Calculated properties

[HSE03] TlSe-type In₀.₅Ga₀.₅Se [I4/mcm], starting from the I4cm structure: density of states within about 0.4 eV of the Fermi level = 0.114 states/eV per atom
[GGA-PBEsol] HgSSn [P2₁/m]: lowest optical phonon at the zone centre (negative if imaginary) = 29.68 cm⁻¹
[GGA-PBEsol] Ca₂MgRu₂ [Immm]: formation energy = 0.09 eV per atom
[TASK] Ca2BiNbO6 [C2/m]: electron effective mass = 0.52 electron masses
[HSE06] Ga6AlAs6Sb [R3m]: theoretical band gap = 0.53 eV
[OFR2] Sb₂U [P4/nmm] (remark: not the ground state): density of states within about 0.2 eV of the Fermi level = 1.725 states/eV per atom, largest spin moment on one atom = 1.923 μB; vs measured: ordered moment 1.9 μB (single crystal, for U, elastic neutron scattering)
[GGA-PBEsol] AlCo₂Fe₂GaTi₂ [P4̄m2], same cell size and shape as Ti₂Fe₂Ir₂AlGa: density of states within about 0.2 eV of the Fermi level = 0.217 states/eV per atom, shear modulus (Hill average) = 97.27 GPa, Young's modulus (Hill average) = 234.8 GPa, elastic constant C11 = 263.0 GPa, elastic constant C12 = 68.11 GPa, elastic constant C13 = 69.12 GPa
[r²SCAN] As₄GeSnZn₂ [Ama2]: volume = 24.1 Å³ per atom
[AK13] CsNa₂NbSe₄ [I4̄2m]: theoretical band gap = 2.42 eV
[WC] GeRu₃ [Fm3̄m]: theoretical band gap = 0.00 eV
[AM05] Pb₃PdSr [I4mm]: theoretical band gap = 0.00 eV
[GGA-PBEsol] Al₄AsInPSb₃ [P1], P1-type order, 60% pairs of dissimilar atoms: volume = 26.8 Å³ per atom